Relaxed structures from a DFT study of interstitial Li in PbSe (Fm-3m)

They can include metastable forms and reference structures, such as a clean host or a free molecule. Learned potentials proposed many of the starting structures, and made any amorphous part.

A periodic cell (LiPb27Se27, charge +1), relaxed in r2SCAN+rVV10:
55
Lattice="9.2109 0 -9.2109 0 9.2109 -9.2109 9.2109 9.2109 0" pbc="T T T"
Pb 12.276 12.273 -18.404
Pb 15.36 15.355 -18.4
Se 9.207 9.206 -15.352
Pb 12.275 9.231 -15.359
Pb 9.229 12.271 -15.357
Pb 18.399 15.352 -15.361
Pb 15.353 18.389 -15.354
Se 12.316 12.332 -15.32
Se 15.322 15.297 -15.322
Li 13.812 13.842 -13.808
Se 9.25 6.14 -12.284
Pb 9.214 9.21 -12.284
Se 12.281 9.15 -12.281
Pb 15.358 9.236 -12.276
Se 6.15 9.266 -12.274
Se 9.18 12.28 -12.281
Se 15.318 12.332 -12.316
Pb 18.403 12.273 -12.277
Se 12.311 15.301 -12.309
Pb 9.232 15.356 -12.274
Pb 12.28 18.393 -12.281
Pb 6.299 6.308 -12.126
Pb 12.135 12.115 -12.136
Se 9.21 3.07 -9.211
Se 6.14 6.14 -9.175
Pb 9.21 6.133 -9.212
Se 12.284 6.139 -9.25
Se 3.071 9.206 -9.216
Pb 6.137 9.21 -9.21
Se 9.212 9.208 -9.212
Pb 12.284 9.209 -9.213
Se 15.354 9.208 -9.208
Se 6.142 12.28 -9.242
Pb 9.21 12.283 -9.212
Se 12.279 12.277 -9.181
Pb 15.356 12.274 -9.232
Se 9.211 15.352 -9.212
Pb 12.272 15.353 -9.233
Pb 12.123 6.301 -6.299
Pb 6.283 12.115 -6.283
Se 12.273 9.262 -6.151
Se 6.147 3.043 -6.146
Pb 3.099 3.103 -6.111
Pb 6.112 6.105 -6.115
Se 9.174 6.139 -6.14
Se 3.063 6.164 -6.149
Se 6.142 9.15 -6.143
Pb 9.209 9.21 -6.139
Se 9.243 12.278 -6.144
Se 3.067 3.045 -3.068
Pb 6.113 3.105 -3.097
Pb 3.099 6.104 -3.102
Se 6.149 6.165 -3.063
Se 9.216 9.207 -3.071
Pb 0.002 0.002 0.001

A periodic cell (LiPb64Se64, charge +1), relaxed in r2SCAN+rVV10:
129
Lattice="-12.2813 0 12.2813 0 12.2813 12.2813 -12.2813 12.2813 0" pbc="T T T"
Pb -6.136 3.067 3.069
Se -3.07 3.069 3.07
Pb 0.002 3.072 3.072
Pb -9.207 6.143 3.1
Se -6.137 6.137 3.061
Pb -3.068 6.134 3.067
Se -9.215 9.213 3.06
Pb -6.145 9.206 3.104
Se -12.282 12.281 3.07
Pb -9.216 12.283 3.067
Pb -9.209 3.101 6.143
Se -6.139 3.061 6.139
Pb -3.07 3.066 6.136
Pb -12.252 6.143 6.144
Pb -6.13 6.128 6.129
Se -3.062 6.137 6.137
Se -12.292 9.212 6.137
Pb -9.225 9.221 6.127
Pb -3.104 9.206 6.144
Pb -6.146 12.247 6.145
Se -15.36 12.272 6.142
Pb -12.285 12.282 6.135
Se -9.214 12.289 6.137
Se -12.275 15.359 6.142
Se -9.199 6.15 6.152
Se -6.153 9.199 6.152
Pb -12.283 3.067 9.215
Se -9.213 3.062 9.212
Pb -6.143 3.102 9.208
Se -12.29 6.137 9.214
Pb -9.222 6.128 9.221
Pb -3.101 6.144 9.207
Se -6.153 6.15 9.199
Se -15.31 9.222 9.223
Pb -12.248 9.206 9.206
Se -9.199 9.199 9.199
Pb -6.128 9.222 9.224
Se -3.061 9.213 9.214
Pb -9.206 12.246 9.206
Se -18.408 12.323 9.225
Pb -15.319 12.312 9.209
Se -12.273 12.273 9.208
Se -6.138 12.289 9.213
Pb -3.068 12.283 9.216
Pb -12.312 15.32 9.209
Se -9.223 15.308 9.223
Se -15.358 15.358 9.208
Se -12.322 18.409 9.222
Pb -18.257 9.374 9.375
Pb -9.37 18.258 9.369
Pb -9.207 9.206 12.247
Se -12.282 3.069 12.281
Pb -9.216 3.067 12.282
Se -15.362 6.142 12.271
Pb -12.285 6.134 12.284
Se -9.215 6.137 12.29
Pb -6.145 6.144 12.251
Se -18.409 9.222 12.323
Pb -15.32 9.209 12.313
Se -12.274 9.207 12.273
Se -6.138 9.213 12.291
Pb -3.068 9.215 12.284
Se -21.491 12.272 12.272
Pb -18.424 12.312 12.314
Se -15.351 12.282 12.282
Pb -12.282 12.281 12.282
Se -9.208 12.273 12.272
Pb -6.136 12.283 12.284
Se -3.07 12.282 12.281
Pb -9.21 15.319 12.312
Se -18.425 15.358 12.274
Pb -15.352 15.351 12.281
Se -12.283 15.35 12.282
Se -6.142 15.36 12.274
Se -15.36 18.425 12.273
Pb -12.312 18.423 12.311
Se -9.223 18.409 12.321
Se -12.274 21.489 12.273
Pb -12.279 24.559 12.279
Pb -12.313 9.208 15.319
Se -9.224 9.222 15.309
Pb -9.21 12.312 15.318
Pb -18.424 15.32 15.321
Se -18.411 18.409 15.311
Pb -15.322 18.423 15.321
Pb -12.285 21.496 15.348
Se -12.271 6.142 15.361
Se -15.36 9.207 15.359
Se -18.425 12.273 15.36
Pb -15.351 12.281 15.351
Se -12.282 12.281 15.35
Se -6.142 12.271 15.36
Se -21.491 15.359 15.358
Se -15.351 15.35 15.35
Pb -12.282 15.35 15.351
Se -9.209 15.357 15.358
Pb -21.493 18.419 15.373
Se -12.274 18.424 15.359
Pb -18.421 21.492 15.375
Se -15.36 21.489 15.359
Pb -15.354 24.559 15.354
Pb -9.376 9.372 18.256
Pb -18.265 18.258 18.264
Se -12.324 9.222 18.409
Se -15.36 12.273 18.424
Pb -12.315 12.312 18.423
Se -9.225 12.322 18.408
Se -18.41 15.307 18.409
Pb -15.322 15.319 18.423
Pb -21.495 15.372 18.42
Se -12.275 15.357 18.424
Pb -24.541 18.419 18.421
Se -15.312 18.409 18.41
Pb -15.376 21.492 18.42
Pb -18.423 24.539 18.422
Se -21.454 18.462 18.46
Se -18.461 21.453 18.46
Li -19.959 19.971 19.96
Se -12.273 12.272 21.49
Pb -18.42 15.373 21.494
Se -15.359 15.36 21.49
Pb -15.373 18.42 21.493
Se -18.46 18.461 21.453
Pb -24.54 21.492 21.493
Se -21.455 21.454 21.454
Pb -21.492 24.539 21.491
Pb -18.421 18.42 24.541
Pb -21.494 21.492 24.538
Pb -15.355 15.354 24.56

A periodic cell (LiPb27Se27, charge +1), relaxed in HSE06:
55
Lattice="9.2109 0 -9.2109 0 9.2109 -9.2109 9.2109 9.2109 0" pbc="T T T"
Pb 12.281 12.276 -18.397
Pb 15.356 15.352 -18.393
Pb 12.277 9.235 -15.356
Pb 9.234 12.274 -15.354
Pb 18.39 15.349 -15.357
Pb 15.352 18.39 -15.355
Se 9.209 9.206 -15.348
Se 12.32 12.336 -15.315
Se 15.316 15.296 -15.317
Li 13.815 13.839 -13.811
Se 9.237 6.143 -12.276
Pb 9.217 9.211 -12.275
Se 12.279 9.163 -12.279
Pb 15.357 9.237 -12.277
Se 6.154 9.255 -12.269
Se 9.19 12.275 -12.276
Se 15.314 12.335 -12.32
Pb 18.397 12.275 -12.282
Se 12.318 15.296 -12.318
Pb 9.241 15.353 -12.278
Pb 12.279 18.388 -12.282
Pb 6.301 6.304 -12.124
Pb 12.131 12.117 -12.132
Se 9.211 3.077 -9.213
Se 6.147 6.144 -9.187
Pb 9.211 6.146 -9.211
Se 12.277 6.142 -9.235
Se 3.076 9.207 -9.214
Pb 6.148 9.212 -9.206
Se 9.212 9.207 -9.212
Pb 12.274 9.209 -9.216
Se 15.348 9.207 -9.21
Se 6.145 12.276 -9.234
Pb 9.21 12.269 -9.21
Se 12.275 12.273 -9.191
Pb 15.353 12.275 -9.235
Se 9.212 15.345 -9.212
Pb 12.276 15.35 -9.244
Pb 12.122 6.298 -6.301
Pb 6.289 12.119 -6.289
Se 3.06 6.164 -6.152
Se 12.269 9.252 -6.155
Se 6.147 3.043 -6.147
Pb 3.096 3.098 -6.115
Pb 6.115 6.108 -6.115
Se 9.187 6.142 -6.147
Se 6.144 9.161 -6.144
Pb 9.207 9.21 -6.149
Se 9.234 12.273 -6.147
Se 3.064 3.044 -3.065
Pb 6.116 3.102 -3.096
Pb 3.097 6.111 -3.097
Se 6.153 6.165 -3.06
Se 9.214 9.208 -3.075
Pb 0 0.001 0

A periodic cell (LiPb27Se27, net moment 1 μB), relaxed in HSE06:
55
Lattice="9.2109 0 -9.2109 0 9.2109 -9.2109 9.2109 9.2109 0" pbc="T T T"
Pb 12.282 12.28 -18.402
Pb 15.36 15.351 -18.394
Pb 12.274 9.223 -15.359
Pb 9.23 12.279 -15.353
Pb 18.389 15.349 -15.362
Pb 15.348 18.379 -15.356
Se 9.207 9.215 -15.347
Se 12.32 12.33 -15.314
Se 15.317 15.296 -15.314
Li 13.819 13.847 -13.81
Se 9.249 6.142 -12.285
Pb 9.213 9.204 -12.277
Se 12.28 9.172 -12.28
Pb 15.355 9.226 -12.278
Se 6.151 9.265 -12.272
Se 9.189 12.266 -12.276
Se 15.314 12.331 -12.32
Pb 18.399 12.28 -12.282
Se 12.32 15.297 -12.315
Pb 9.24 15.351 -12.273
Pb 12.278 18.378 -12.286
Pb 6.315 6.305 -12.109
Pb 12.13 12.124 -12.129
Se 9.21 3.07 -9.213
Se 6.138 6.143 -9.175
Pb 9.211 6.149 -9.212
Se 12.285 6.142 -9.243
Se 3.075 9.216 -9.216
Pb 6.145 9.205 -9.21
Se 9.213 9.223 -9.211
Pb 12.276 9.203 -9.216
Se 15.349 9.218 -9.209
Se 6.146 12.267 -9.234
Pb 9.211 12.28 -9.21
Se 12.274 12.263 -9.188
Pb 15.352 12.28 -9.234
Se 9.211 15.347 -9.212
Pb 12.272 15.349 -9.245
Pb 9.21 18.416 -9.212
Pb 12.111 6.297 -6.313
Pb 6.293 12.126 -6.291
Se 12.268 9.261 -6.155
Se 6.146 3.034 -6.146
Pb 3.097 3.107 -6.115
Pb 6.115 6.108 -6.115
Se 9.179 6.141 -6.139
Se 3.062 6.162 -6.149
Se 6.142 9.171 -6.143
Pb 9.206 9.203 -6.148
Se 9.236 12.263 -6.149
Se 3.066 3.035 -3.066
Pb 6.118 3.108 -3.094
Pb 3.097 6.11 -3.097
Se 6.152 6.163 -3.061
Se 9.214 9.218 -3.074

A periodic cell (LiPb27Se27, charge +1), relaxed in DD-RSH-CAM:
55
Lattice="9.2109 0 -9.2109 0 9.2109 -9.2109 9.2109 9.2109 0" pbc="T T T"
Pb 12.276 12.273 -18.404
Pb 15.36 15.355 -18.4
Se 9.207 9.206 -15.352
Pb 12.275 9.231 -15.359
Pb 9.229 12.271 -15.357
Pb 18.399 15.352 -15.361
Pb 15.353 18.389 -15.354
Se 12.316 12.332 -15.32
Se 15.322 15.297 -15.322
Li 13.812 13.842 -13.808
Se 9.25 6.14 -12.284
Pb 9.214 9.21 -12.284
Se 12.281 9.15 -12.281
Pb 15.358 9.236 -12.276
Se 6.15 9.266 -12.274
Se 9.18 12.28 -12.281
Se 15.318 12.332 -12.316
Pb 18.403 12.273 -12.277
Se 12.311 15.301 -12.309
Pb 9.232 15.356 -12.274
Pb 12.28 18.393 -12.281
Pb 6.299 6.308 -12.126
Pb 12.135 12.115 -12.136
Se 9.21 3.07 -9.211
Se 6.14 6.14 -9.175
Pb 9.21 6.133 -9.212
Se 12.284 6.139 -9.25
Se 3.071 9.206 -9.216
Pb 6.137 9.21 -9.21
Se 9.212 9.208 -9.212
Pb 12.284 9.209 -9.213
Se 15.354 9.208 -9.208
Se 6.142 12.28 -9.242
Pb 9.21 12.283 -9.212
Se 12.279 12.277 -9.181
Pb 15.356 12.274 -9.232
Se 9.211 15.352 -9.212
Pb 12.272 15.353 -9.233
Pb 12.123 6.301 -6.299
Pb 6.283 12.115 -6.283
Se 12.273 9.262 -6.151
Se 6.147 3.043 -6.146
Pb 3.099 3.103 -6.111
Pb 6.112 6.105 -6.115
Se 9.174 6.139 -6.14
Se 3.063 6.164 -6.149
Se 6.142 9.15 -6.143
Pb 9.209 9.21 -6.139
Se 9.243 12.278 -6.144
Se 3.067 3.045 -3.068
Pb 6.113 3.105 -3.097
Pb 3.099 6.104 -3.102
Se 6.149 6.165 -3.063
Se 9.216 9.207 -3.071
Pb 0.002 0.002 0.001

A periodic cell (LiPb27Se27, net moment 1 μB), relaxed in DD-RSH-CAM:
55
Lattice="9.2109 0 -9.2109 0 9.2109 -9.2109 9.2109 9.2109 0" pbc="T T T"
Pb 12.277 12.278 -18.405
Pb 15.361 15.354 -18.396
Se 9.206 9.217 -15.351
Pb 12.274 9.225 -15.36
Pb 9.23 12.277 -15.357
Pb 18.392 15.352 -15.362
Pb 15.351 18.382 -15.355
Se 12.315 12.325 -15.321
Se 15.323 15.299 -15.319
Li 13.817 13.845 -13.809
Se 9.261 6.137 -12.288
Pb 9.21 9.204 -12.284
Se 12.283 9.159 -12.28
Pb 15.357 9.229 -12.278
Se 6.146 9.278 -12.275
Se 9.177 12.27 -12.281
Se 15.319 12.328 -12.315
Pb 18.401 12.277 -12.278
Se 12.315 15.301 -12.31
Pb 9.238 15.354 -12.273
Pb 12.277 18.382 -12.283
Pb 6.312 6.31 -12.114
Pb 12.134 12.12 -12.134
Se 12.287 6.137 -9.254
Se 9.21 3.065 -9.212
Se 6.135 6.139 -9.164
Pb 9.21 6.137 -9.212
Pb 0.002 9.211 -9.21
Se 3.073 9.217 -9.217
Pb 6.138 9.204 -9.21
Se 9.213 9.221 -9.211
Pb 12.283 9.203 -9.213
Se 15.355 9.218 -9.209
Se 6.142 12.27 -9.245
Pb 9.212 12.287 -9.211
Se 12.277 12.266 -9.177
Pb 15.356 12.279 -9.234
Se 9.211 15.351 -9.212
Pb 12.272 15.352 -9.242
Pb 12.116 6.3 -6.307
Pb 6.286 12.122 -6.285
Se 6.151 3.031 -6.151
Se 3.058 6.164 -6.154
Se 12.271 9.274 -6.152
Pb 3.103 3.113 -6.107
Pb 6.108 6.101 -6.109
Se 9.167 6.136 -6.136
Se 6.142 9.158 -6.141
Pb 9.208 9.202 -6.14
Se 9.245 12.266 -6.147
Se 3.062 3.033 -3.061
Pb 6.109 3.113 -3.102
Pb 3.103 6.103 -3.104
Se 6.153 6.163 -3.06
Se 9.214 9.218 -3.069
